Calculated properties

Compound	Symmetry	Case	observed	Theory	Computed smallest direct gap [eV]
HfSnO4	Cmmm	-	-	GW (G0W0 from PBE)	3.691
ordered Cd₀.₇₅Zn₀.₂₅S	P-43m, #215	-	-	HSE06@PBE	2.319
Hf₂SnGeO₈	Cmmm, #65	ε_biax = -0.75% in the (010) plane	-	GGA-PBEsol	2.061
CuAu-ordered GaAs₀.₅P₀.₅	P-4m2, #115	-	GaAs0.5P0.5 (alloy, F-43m): smallest direct gap = 2.04 eV (polycrystal, 1e+17 carriers per cm³, 300 K, electroreflectance)	PBE+D3(BJ)	0.950
SiC	R-3m, #166	-	SiC (cubic, F-43m): smallest direct gap = 6.0 eV (300 K)	PBE0@PBE	3.295
Cd4STe2Se	Pmm2	-	-	mBJ	1.633
Ge₂Si₅	Cm, #8	pressure: 2 GPa	-	DFT-LDA	0.568
MgZnO2	P-6m2	+0.8% uniaxial strain along [0001]	MgZnO2 (alloy, P63mc): band gap = 4.5 eV (film)	HSE06@PBE	3.824
W3MoSSe7	P3m1	-	-	rev-vdW-DF2	1.175
Ca₂BiH	P-6m2, #187	pressure: 6 GPa	-	HSE06@PBE	2.400
CaO	-	ε_biax = +2% in the (001) plane	unstrained CaO (NaCl structure, Fm-3m): smallest direct gap = 6.88 eV (2 K, at X)	r2SCAN+D3(BJ)-ATM	4.564
ordered MoS₀.₅Te₁.₅	Imm2, #44	ε_biax = +1% in the (010) plane	-	HSE	0.866